{"formula": "Co4Cu", "sg": "R-3m", "xc": "EAM (force field)", "C44 [GPa]": 51.61, "Poisson's ratio (Hill)": 0.332, "aggregate compressional wave velocity VP [km/s]": 5.240, "transverse wave speed cT in a polycrystalline solid [km/s]": 2.628, "elastic-constant Debye temperature TD [K]": 391.3}
{"formula": "LaYCu4Si4", "sg": "Cmmm", "xc": "HSE06", "mean atomic volume [Å3/atom]": 16}
{"formula": "NbReS3Se", "sg": "P3m1", "xc": "r2SCAN+rVV10+SOC", "D(E) averaged from about 0.2 eV below to about 0.2 eV above EF [states/eV per atom]": 0.544, "largest local spin magnetic moment μ_spin [μ_B]": 0.802, "largest magnitude of the atomic orbital moment μL [μ_B]": 0.287}
{"formula": "CuAgHgSiSe2Te2", "sg": "C2", "xc": "PBEsol", "ΔHf [eV per atom]": -0.2}
{"formula": "Heusler Co2MnGa", "sg": "Fm-3m", "case": "(001) plane strained biaxially by +1.2%", "xc": "PBEsol+DMFT", "computed E_gap [eV]": 0.0, "observed": "unstrained Co2MnGa (Fm-3m): band gap = 0 eV (a metal, no gap)"}
{"formula": "GdAu6Si2", "sg": "P4/mmm", "xc": "HSE06", "remark": "doubtful", "D(E) averaged from about 0.2 eV below to about 0.2 eV above EF [states/eV per atom]": 0.277}
{"formula": "CO2", "sg": "P42/mnm", "case": "P = 2 GPa", "xc": "LDA", "computed Eg^dir [eV]": 7.321}
{"formula": "Ag2Pt2Ga", "sg": "Immm", "xc": "mBEEF", "remark": "doubtful: it includes the strain energy of another functional's geometry", "ΔHf [eV per atom]": -0.2}
{"formula": "MoReS4", "sg": "P-6m2", "case": "P = 1 GPa", "xc": "r2SCAN+rVV10", "unit-cell parameter a [angstrom]": 3.192, "c-axis length [angstrom]": 12.04, "density [g/cm^3]": 6.416, "mean nearest-neighbor separation [angstrom]": 2.398, "shortest S nearest-neighbour distance [angstrom]": 2.387, "longest center-to-vertex distance in the S coordination polyhedron [angstrom]": 2.408}
{"formula": "RbIn2TiCl6", "sg": "R3", "xc": "PET-OMat-S (machine-learned potential)", "mean atomic volume [Å3/atom]": 33}
{"formula": "SiGe5O12", "sg": "Cm", "xc": "r2SCAN", "mean atomic volume [Å3/atom]": 14}
{"formula": "Pd2Ni", "sg": "I4/mmm", "case": "spins alternating (001) planes", "xc": "HSE06", "computed E_gap [eV]": 0.0}
{"formula": "MnPt3Co2", "sg": "Pm", "case": "on the lattice of MnFe3Co2", "xc": "r2SCAN", "D(E) averaged from about 0.2 eV below to about 0.2 eV above EF [states/eV per atom]": 0.598, "spin polarization near EF [%]": -32.80, "largest local spin magnetic moment μ_spin [μ_B]": 3.441}
{"formula": "CmO2", "sg": "Fm-3m", "xc": "HSE06", "largest local spin magnetic moment μ_spin [μ_B]": 6.027}
{"formula": "Ti10Zn8AlGa", "sg": "I4/mmm", "xc": "PBEsol", "ΔHf [eV per atom]": -0.3}
{"formula": "Mg3Al2O6", "sg": "R3m", "xc": "PBEsol", "bulk modulus K [GPa]": 159}
{"formula": "EuAg", "sg": "Pnma", "xc": "PBEsol", "D(E) averaged from about 0.4 eV below to about 0.4 eV above EF [states/eV per atom]": 3.220, "spin polarization near EF [%]": 84.07, "G_Hill [GPa]": 17.37, "E_VRH [GPa]": 45.62, "largest local spin magnetic moment μ_spin [μ_B]": 6.881, "Poisson's ratio (Hill)": 0.313}
{"formula": "U2PdC2", "sg": "I4/mmm", "xc": "MACE-MPA-0 (machine-learned potential)", "mean atomic volume [Å3/atom]": 15}
{"formula": "Rh5Pt4", "sg": "I4/mmm", "case": "+0.75% [110] uniaxial strain", "xc": "SevenNet-l3i5 (machine-learned potential)", "mean atomic volume [Å3/atom]": 15}
{"formula": "FeBi2", "sg": "I4/mcm", "case": "parallel spin alignment", "xc": "PBEsol", "unit-cell parameter a [angstrom]": 6.885, "c-axis length [angstrom]": 5.614, "density [g/cm^3]": 11.82, "mean nearest-neighbor separation [angstrom]": 2.889}
{"formula": "TiNi2Si6", "sg": "P-3m1", "xc": "PBEsol", "mean atomic volume [Å3/atom]": 14}
{"formula": "SeO2Br2", "sg": "P4/mmm", "xc": "r2SCAN", "mean atomic volume [Å3/atom]": 21}
{"formula": "BaMgIn3", "sg": "I-4m2", "xc": "BEEF-vdW", "D(E) averaged from about 0.2 eV below to about 0.2 eV above EF [states/eV per atom]": 0.340}
{"formula": "Co4Pd3Ni3", "sg": "P3m1", "case": "+2% [11-20] uniaxial strain", "xc": "optB86b-vdW", "D(E) averaged from about 0.2 eV below to about 0.2 eV above EF [states/eV per atom]": 1.184, "spin polarization near EF [%]": -69.36, "largest local spin magnetic moment μ_spin [μ_B]": 1.821}